Ti8CN3 in P2/m by GGA-PBEsol => V/N 12.2 A^3/atom
WMo3S8 in Cmcm by rev-vdW-DF2 => V/N 17.9 A^3/atom
wurtzite HgTe in P63mc by GGA-PBEsol (remark: doubtful) => GH 12.91 GPa, Young's modulus (Voigt–Reuss–Hill average) 35.09 GPa, C11 59.48 GPa, C12 37.11 GPa, C13 26.88 GPa, C33 72.86 GPa [experimental value: HgTe (F-43m): shear modulus = 14.6 GPa (290 K, Hill average from single-crystal stiffnesses), Young's modulus = 39.4 GPa (290 K, Hill average from single-crystal stiffnesses)]
FeF2 in P42/mnm by GGA-PBEsol (remark: doubtful) => lattice parameter a 5.007 Å [experimental value: a = 4.696, c = 3.308 Å (rutile, single crystal, 298 K, single-crystal X-ray diffraction)]
Ni4SiGe3 in R3 by GGA-PBE => V/N 12.8 A^3/atom
Mg2Cd3ZnTe6 in C222 by r²SCAN => first-shell Te bond distance (max.) 2.843 Å
Li2ZrF6 in P-31m by DFT-LDA (remark: doubtful) => hole eff. mass (directional harmonic avg.) 2.041 m₀
Pt6Si5 in P21/m by r²SCAN => lattice parameter a 6.182 Å, lattice constant b 3.529 Å, lattice constant c 15.48 Å, density ρ 12.92 g/cm^3, mean NN distance 2.399 Å, ∠(a, c) of the conventional cell 93.44 degrees [experimental value: density = 13.373 g/cm³ (X-ray)]
Eu3FeO in Pm-3m, -2% (110) biaxial strain by GGA-PBEsol => net magnetization 4.72 μB per atom
SnF2Br2 in Cmmm by HSE => calculated Eg (direct) 2.700 eV
TiReTe4 in P-6m2, at 4 GPa by rev-vdW-DF2 => density of states N(E) averaged over approximately EF ± 0.2 eV 0.795 states/eV per atom
B2 AlRu in Pm-3m by GGA-PBEsol => V/N 13.2 A^3/atom [experimental value: volume = 13.39 Å³/atom (diffraction)]
zinc-blende CdS in F-43m by optB88-vdW => V/N 26.1 A^3/atom [experimental value: volume = 24.81 Å³/atom (diffraction)]
Ni3MgO4 in Pm-3n by PET-OMat-S (machine-learned potential) => V/N 9.8 A^3/atom
Na2Te in Fm-3m by GGA-PBE => lattice parameter a 7.340 Å, density ρ 2.916 g/cm^3, mean NN distance 3.178 Å, d_min(Na–first shell) 3.178 Å, first-shell Na bond distance (max.) 3.178 Å [experimental value: a = 7.32 Å (CaF2 type), density = 2.9 g/cm³]
rutile NiF2, +1.6% biaxial strain parallel to (001), zero out-of-plane strain by r²SCAN (remark: doubtful) => calculated Eg (direct) 2.992 eV [experimental value: unstrained NiF2 (P42/mnm): band gap = 9.0 eV]